Simulation summary

We ran GFN1-xTB (tight binding) on Si3GeC4 [Amm2] and found that its theoretical bandgap is 2.89 eV.
When C₁₀H₈N₂ [No. 14] (uniaxial strain ∥ [001]: +2%) is calculated with RS-DDH, the theoretical bandgap is 5.81 eV.
We ran GLLB-SC on ZnTiF6 [Fm-3m] (at 8 GPa) and found that its theoretical bandgap is 7.18 eV.
We ran r2SCAN+rVV10 on C₈H₈OSe₂ [No. 2] (1 GPa) and found that its theoretical bandgap is 1.83 eV.
When LiNbCoAl [F-43m] (-2.4% uniaxial strain along [110]) is calculated with SG4, the theoretical bandgap is 0.47 eV.
We ran SOGGA on AgCuSnTe₃ [No. 11] and found that its theoretical bandgap is 0.00 eV.
We ran r2SCAN+rVV10 on Sn₂SbTe₂Se [No. 6] and found that its theoretical bandgap is 0.00 eV.
We ran rev-vdW-DF2 on CuSiO₃ [No. 51] (remark: not the ground state) and found that its theoretical bandgap is 0.28 eV. As measured, CuSiO3 (dehydrated dioptase, R-3) has a band gap of 3.52 eV (powder, 300 K, UV-VIS reflectance).
When Mn7CuO8 [P4/mmm] is calculated with HSE06 (remark: not the ground state), the theoretical bandgap is 0.00 eV.
We ran PBEsol on CeCu₂Sn₂ [No. 139] and found that its theoretical bandgap is 0.00 eV.
When PbH₃Br [No. 36] is calculated with r2SCAN-L, the theoretical bandgap is 3.25 eV.
We ran MS-PBEl on BaSrAg2P2 [P-3m1] and found that its theoretical bandgap is 0.27 eV.
When TiCo₈ [No. 139] (uniaxial strain ∥ [001]: -1.6%) is calculated with PBEsol, the theoretical bandgap is 0.00 eV.
We ran HSE06 on V3S2Te4 [P3m1] (spins ferromagnetic) and found that its theoretical bandgap is 0.00 eV.
We ran LDA (VWN) on rock-salt GaAs [No. 225] and found that its theoretical bandgap is 0.00 eV. Experimentally, GaAs (zincblende, F-43m) has a band gap of 1.42 eV (297 K, earlier measurement quoted from literature).
When ordered Hf₀.₅Ti₀.₅Zr₂Sn₂ [No. 83] is calculated with r2SCAN, the theoretical bandgap is 0.00 eV.
We ran HSE06 on Fe₅CoPd₂Ni₂ [No. 123] (+2% (001) biaxial strain, out-of-plane dimension fixed) (remark: doubtful: it relaxed to a cell whose proportions differ from the given one's by over 8%) and found that its theoretical bandgap is 0.00 eV.
When Ti₆Ga₂C [No. 225] is calculated with PBEsol+DMFT, the theoretical bandgap is 0.00 eV.
When Ba₃Ti₂O₇ [No. 44] (-2% isotropic strain within the (010) plane) is calculated with rSCAN, the theoretical bandgap is 2.37 eV.
When Ba4BiI5 [Immm] (+2.25% shear strain between [010] and [001]) is calculated with HSE06, the theoretical bandgap is 1.88 eV.
When ordered AlP₀.₃₇₅Sb₀.₆₂₅ [No. 156] is calculated with r2SCAN, the theoretical bandgap is 0.43 eV.
We ran HSE06+D3(BJ) on V₂Se [No. 129] (uniaxial strain ∥ [001]: +2.4%) and found that its theoretical bandgap is 0.00 eV.
We ran PBEsol on Fe₃CoPtNi₇ [No. 47] (-0.5% isotropic strain within the (001) plane) and found that its theoretical bandgap is 0.00 eV.
We ran mBEEF on PtNiF2 [R-3m] (+3.6% biaxial strain in the (0001) plane) and found that its theoretical bandgap is 0.00 eV.